Calculated properties

formula & space group & system & functional & result & measured \\
\hline
half-Heusler LiAlGe & - & - & a learned potential, harmonic, on a structure that the potential relaxed and DFT didn't & lowest optical phonon at Γ (negative if imaginary) by a learned potential 302 cm⁻¹; highest phonon at Γ without the LO shift by a learned potential 342 cm⁻¹; lowest phonon among the waves that double the cell (negative if imaginary) by a learned potential 87 cm⁻¹; most imaginary phonon (negative, or 0 if there is none) by a learned potential 0 cm⁻¹; top of the phonon spectrum by a learned potential 419 cm⁻¹; mean phonon frequency by a learned potential 253 cm⁻¹ & - \\
LiHo(CN$_2$)$_2$ & C2/m & - & a learned potential, harmonic, on a structure that the potential relaxed and DFT didn't & lowest optical phonon at Γ (negative if imaginary) by a learned potential 28 cm⁻¹; highest phonon at Γ without the LO shift by a learned potential 2237 cm⁻¹; lowest phonon among the waves that double the cell (negative if imaginary) by a learned potential 10 cm⁻¹; most imaginary phonon (negative, or 0 if there is none) by a learned potential 0 cm⁻¹; top of the phonon spectrum by a learned potential 2252 cm⁻¹; mean phonon frequency by a learned potential 562 cm⁻¹ & - \\
NaAlSiS$_4$ & I-4 & - & PET-MAD, harmonic (on a structure that the potential relaxed and DFT didn't) & lowest optical phonon at Γ (negative if imaginary) by a learned potential 88 cm⁻¹; highest phonon at Γ without the LO shift by a learned potential 525 cm⁻¹; lowest phonon among the waves that double the cell (negative if imaginary) by a learned potential -21 cm⁻¹; most imaginary phonon (negative, or 0 if there is none) by a learned potential -21 cm⁻¹; top of the phonon spectrum by a learned potential 576 cm⁻¹ & - \\
BiGeTaO$_6$ & C2/m & - & PET-MAD, harmonic (on a structure that the potential relaxed and DFT didn't) & lowest optical phonon at Γ (negative if imaginary) by a learned potential -15 cm⁻¹; highest phonon at Γ without the LO shift by a learned potential 911 cm⁻¹; lowest phonon among the waves that double the cell (negative if imaginary) by a learned potential -69 cm⁻¹; most imaginary phonon (negative, or 0 if there is none) by a learned potential -69 cm⁻¹; top of the phonon spectrum by a learned potential 951 cm⁻¹ & - \\
K$_2$NbClF$_6$ & Fmm2 & - & PET-OMat, harmonic (on a structure that the potential relaxed and DFT didn't) & lowest optical phonon at Γ (negative if imaginary) by a learned potential 41 cm⁻¹; highest phonon at Γ without the LO shift by a learned potential 584 cm⁻¹; lowest phonon among the waves that double the cell (negative if imaginary) by a learned potential 29 cm⁻¹; most imaginary phonon (negative, or 0 if there is none) by a learned potential 0 cm⁻¹; top of the phonon spectrum by a learned potential 602 cm⁻¹; mean phonon frequency by a learned potential 233 cm⁻¹ & - \\
CsSeO3 & P21/m & - & a learned potential, harmonic, on a structure that the potential relaxed and DFT didn't & lowest optical phonon at Γ (negative if imaginary) by a learned potential -46 cm⁻¹; highest phonon at Γ without the LO shift by a learned potential 940 cm⁻¹; lowest phonon among the waves that double the cell (negative if imaginary) by a learned potential -55 cm⁻¹; most imaginary phonon (negative, or 0 if there is none) by a learned potential -55 cm⁻¹; top of the phonon spectrum by a learned potential 964 cm⁻¹ & - \\
Pb2MnF6 & I4/mmm & - & PET-OMat, harmonic (on a structure that the potential relaxed and DFT didn't) & lowest optical phonon at Γ (negative if imaginary) by a learned potential -88 cm⁻¹; highest phonon at Γ without the LO shift by a learned potential 514 cm⁻¹; lowest phonon among the waves that double the cell (negative if imaginary) by a learned potential -127 cm⁻¹; most imaginary phonon (negative, or 0 if there is none) by a learned potential -127 cm⁻¹; top of the phonon spectrum by a learned potential 533 cm⁻¹ & - \\
Ba$_2$B$_7$O$_8$N$_3$ & C2 & - & PET-MAD, harmonic (on a structure that the potential relaxed and DFT didn't) & lowest optical phonon at Γ (negative if imaginary) by a learned potential 28 cm⁻¹; highest phonon at Γ without the LO shift by a learned potential 1538 cm⁻¹; lowest phonon among the waves that double the cell (negative if imaginary) by a learned potential 14 cm⁻¹; most imaginary phonon (negative, or 0 if there is none) by a learned potential 0 cm⁻¹; top of the phonon spectrum by a learned potential 1538 cm⁻¹; mean phonon frequency by a learned potential 624 cm⁻¹ & - \\
Na$_2$NiO$_2$ & Cmc2$_1$ & - & PET-OMat, harmonic (on a structure that the potential relaxed and DFT didn't) & lowest optical phonon at Γ (negative if imaginary) by a learned potential -24 cm⁻¹; highest phonon at Γ without the LO shift by a learned potential 569 cm⁻¹; lowest phonon among the waves that double the cell (negative if imaginary) by a learned potential -17 cm⁻¹; most imaginary phonon (negative, or 0 if there is none) by a learned potential -24 cm⁻¹; top of the phonon spectrum by a learned potential 633 cm⁻¹ & - \\
K2La2MnO5 & R3m & - & PET-OMat, harmonic (on a structure that the potential relaxed and DFT didn't) & lowest optical phonon at Γ (negative if imaginary) by a learned potential 24 cm⁻¹; highest phonon at Γ without the LO shift by a learned potential 545 cm⁻¹; lowest phonon among the waves that double the cell (negative if imaginary) by a learned potential 12 cm⁻¹; most imaginary phonon (negative, or 0 if there is none) by a learned potential 0 cm⁻¹; top of the phonon spectrum by a learned potential 545 cm⁻¹; mean phonon frequency by a learned potential 217 cm⁻¹ & - \\
GdAlO$_3$ & R-3c & - & a learned potential, harmonic, on a structure that the potential relaxed and DFT didn't & lowest optical phonon at Γ (negative if imaginary) by a learned potential 39 cm⁻¹; highest phonon at Γ without the LO shift by a learned potential 794 cm⁻¹; lowest phonon among the waves that double the cell (negative if imaginary) by a learned potential 59 cm⁻¹; most imaginary phonon (negative, or 0 if there is none) by a learned potential 0 cm⁻¹; top of the phonon spectrum by a learned potential 795 cm⁻¹; mean phonon frequency by a learned potential 395 cm⁻¹ & - \\
CsFeZrF7 & Cmcm & element: Fe & PET-OMat, harmonic (on a structure that the potential relaxed and DFT didn't) & lowest optical phonon at Γ (negative if imaginary) by a learned potential 27 cm⁻¹; highest phonon at Γ without the LO shift by a learned potential 550 cm⁻¹; lowest phonon among the waves that double the cell (negative if imaginary) by a learned potential 20 cm⁻¹; most imaginary phonon (negative, or 0 if there is none) by a learned potential 0 cm⁻¹; top of the phonon spectrum by a learned potential 555 cm⁻¹; mean phonon frequency by a learned potential 231 cm⁻¹ & - \\
CsAlCl$_4$ & I-4 & - & PET-MAD, harmonic (on a structure that the potential relaxed and DFT didn't) & lowest optical phonon at Γ (negative if imaginary) by a learned potential 41 cm⁻¹; highest phonon at Γ without the LO shift by a learned potential 483 cm⁻¹; lowest phonon among the waves that double the cell (negative if imaginary) by a learned potential 21 cm⁻¹; most imaginary phonon (negative, or 0 if there is none) by a learned potential 0 cm⁻¹; top of the phonon spectrum by a learned potential 517 cm⁻¹; mean phonon frequency by a learned potential 171 cm⁻¹ & CsAlCl4 (Pnma): highest zone-centre phonon = 503 cm⁻¹ (Raman) \\
CsFeSbBr$_6$ & P-1 & - & PET-OMat, harmonic, on a structure that the potential relaxed and DFT didn't & lowest optical phonon at Γ (negative if imaginary) by a learned potential -136 cm⁻¹; highest phonon at Γ without the LO shift by a learned potential 229 cm⁻¹; lowest phonon among the waves that double the cell (negative if imaginary) by a learned potential -136 cm⁻¹; most imaginary phonon (negative, or 0 if there is none) by a learned potential -136 cm⁻¹; top of the phonon spectrum by a learned potential 232 cm⁻¹ & - \\
K$_2$Ba$_4$W$_2$O$_{11}$ & P1 & - & PET-MAD, harmonic (on a structure that the potential relaxed and DFT didn't) & lowest optical phonon at Γ (negative if imaginary) by a learned potential 53 cm⁻¹; highest phonon at Γ without the LO shift by a learned potential 841 cm⁻¹; lowest phonon among the waves that double the cell (negative if imaginary) by a learned potential -23 cm⁻¹; most imaginary phonon (negative, or 0 if there is none) by a learned potential -23 cm⁻¹; top of the phonon spectrum by a learned potential 849 cm⁻¹ & - \\
NaHg$_4$F$_5$ & P4/nmm & - & PET-MAD, harmonic (on a structure that the potential relaxed and DFT didn't) & lowest optical phonon at Γ (negative if imaginary) by a learned potential -33 cm⁻¹; highest phonon at Γ without the LO shift by a learned potential 421 cm⁻¹; lowest phonon among the waves that double the cell (negative if imaginary) by a learned potential -34 cm⁻¹; most imaginary phonon (negative, or 0 if there is none) by a learned potential -34 cm⁻¹; top of the phonon spectrum by a learned potential 421 cm⁻¹ & - \\
Ge & P-3m1 & - & PET-MAD, harmonic (on a structure that the potential relaxed and DFT didn't) & lowest optical phonon at Γ (negative if imaginary) by a learned potential -61 cm⁻¹; highest phonon at Γ without the LO shift by a learned potential 289 cm⁻¹; lowest phonon among the waves that double the cell (negative if imaginary) by a learned potential -61 cm⁻¹; most imaginary phonon (negative, or 0 if there is none) by a learned potential -61 cm⁻¹; top of the phonon spectrum by a learned potential 289 cm⁻¹ & Ge (diamond, Fd-3m): highest zone-centre phonon = 300.6 cm⁻¹ (Raman) \\
KPd2Br5 & Fdd2 & - & a learned potential, harmonic, on a structure that the potential relaxed and DFT didn't & lowest optical phonon at Γ (negative if imaginary) by a learned potential 27 cm⁻¹; highest phonon at Γ without the LO shift by a learned potential 272 cm⁻¹; lowest phonon among the waves that double the cell (negative if imaginary) by a learned potential 17 cm⁻¹; most imaginary phonon (negative, or 0 if there is none) by a learned potential 0 cm⁻¹; top of the phonon spectrum by a learned potential 276 cm⁻¹; mean phonon frequency by a learned potential 128 cm⁻¹ & - \\
sodalite-type Ca$_4$Al$_6$O$_{13}$ & - & - & a learned potential, harmonic, on a structure that the potential relaxed and DFT didn't & lowest optical phonon at Γ (negative if imaginary) by a learned potential 66 cm⁻¹; highest phonon at Γ without the LO shift by a learned potential 881 cm⁻¹; lowest phonon among the waves that double the cell (negative if imaginary) by a learned potential 77 cm⁻¹; most imaginary phonon (negative, or 0 if there is none) by a learned potential 0 cm⁻¹; top of the phonon spectrum by a learned potential 924 cm⁻¹; mean phonon frequency by a learned potential 437 cm⁻¹ & - \\
Tl$_2$Cd$_3$(CN$_2$)$_4$ & C2/m & - & a learned potential, harmonic, on a structure that the potential relaxed and DFT didn't & lowest optical phonon at Γ (negative if imaginary) by a learned potential 27 cm⁻¹; highest phonon at Γ without the LO shift by a learned potential 1993 cm⁻¹; lowest phonon among the waves that double the cell (negative if imaginary) by a learned potential 10 cm⁻¹; most imaginary phonon (negative, or 0 if there is none) by a learned potential 0 cm⁻¹; top of the phonon spectrum by a learned potential 2185 cm⁻¹; mean phonon frequency by a learned potential 482 cm⁻¹ & - \\
Ba(OH)$_2$·H$_2$O & Pm & - & PET-MAD, harmonic (on a structure that the potential relaxed and DFT didn't) & lowest optical phonon at Γ (negative if imaginary) by a learned potential 111 cm⁻¹; highest phonon at Γ without the LO shift by a learned potential 3828 cm⁻¹; lowest phonon among the waves that double the cell (negative if imaginary) by a learned potential 33 cm⁻¹; most imaginary phonon (negative, or 0 if there is none) by a learned potential 0 cm⁻¹; top of the phonon spectrum by a learned potential 3829 cm⁻¹; mean phonon frequency by a learned potential 948 cm⁻¹ & - \\
Cs$_3$CrO$_4$F & I4/mcm & - & PET-MAD, harmonic (on a structure that the potential relaxed and DFT didn't) & lowest optical phonon at Γ (negative if imaginary) by a learned potential 37 cm⁻¹; highest phonon at Γ without the LO shift by a learned potential 891 cm⁻¹; lowest phonon among the waves that double the cell (negative if imaginary) by a learned potential 33 cm⁻¹; most imaginary phonon (negative, or 0 if there is none) by a learned potential 0 cm⁻¹; top of the phonon spectrum by a learned potential 921 cm⁻¹; mean phonon frequency by a learned potential 258 cm⁻¹ & - \\
Re$_3$SiAs$_6$ & Fmm2 & element: Si & PET-MAD, harmonic (on a structure that the potential relaxed and DFT didn't) & lowest optical phonon at Γ (negative if imaginary) by a learned potential 105 cm⁻¹; highest phonon at Γ without the LO shift by a learned potential 308 cm⁻¹; lowest phonon among the waves that double the cell (negative if imaginary) by a learned potential 68 cm⁻¹; most imaginary phonon (negative, or 0 if there is none) by a learned potential 0 cm⁻¹; top of the phonon spectrum by a learned potential 308 cm⁻¹; mean phonon frequency by a learned potential 184 cm⁻¹ & - \\
Li4RbBr5 & #4 & - & PET-MAD, harmonic (on a structure that the potential relaxed and DFT didn't) & lowest optical phonon at Γ (negative if imaginary) by a learned potential -17 cm⁻¹; highest phonon at Γ without the LO shift by a learned potential 354 cm⁻¹; lowest phonon among the waves that double the cell (negative if imaginary) by a learned potential -25 cm⁻¹; most imaginary phonon (negative, or 0 if there is none) by a learned potential -25 cm⁻¹; top of the phonon spectrum by a learned potential 365 cm⁻¹ & - \\